r2SCAN+rVV10 run on Br2ClLa (P2_1/m) finished: magnetic moment per atom = 0.00 μ_B/atom
r2SCAN run on MgFe3O6 (R3) finished: mean atomic volume = 9.9 A^3/atom
PBE run on Lu2Pt2Sn (P4/mbm) finished: magnetic moment per atom = 0.00 μ_B/atom
r2SCAN run on Ba5CdGe3 (P63/mcm) finished: magnetic moment per atom = 0.10 μ_B/atom
r2SCAN+D3 run on Cu6SI4 (P3m1) finished: mean atomic volume = 23.1 A^3/atom
r2SCAN run on Au2InNa (Fm-3m) finished: enthalpy of formation = -0.30 eV per atom
r2SCAN run on KPt2Zn3 (P6/mmm) finished: shear modulus = 31 GPa, Young modulus = 81 GPa
LDA run on AlKO8S2 (P-3m1), compare: structure finished: volume V calculated within the local density approximation (LDA) = 12.68 A^3/atom, E_f (LDA) = -2.212 eV per atom [experiment: AlKO8S2 (P321): volume 12.72 Å³/atom (diffraction)]
r2SCAN run on Re4CoOs2Ir (Amm2) finished: mean atomic volume = 13.9 A^3/atom
r2SCAN run on BiGdPd5Pt (P4/mmm) finished: mean atomic volume = 17.4 A^3/atom
r2SCAN run on Lu2Pb2Tl (I4/mmm) finished: mass density = 11.63 g/cm3, energy above the convex hull of competing phases = 188 meV atom⁻¹, cohesive energy = 3.50 eV per atom, density of states at the Fermi energy = 0.68 per eV per atom
r2SCAN+rVV10 run on beta-NV2 (P-31m) finished: computed band gap = 0.00 eV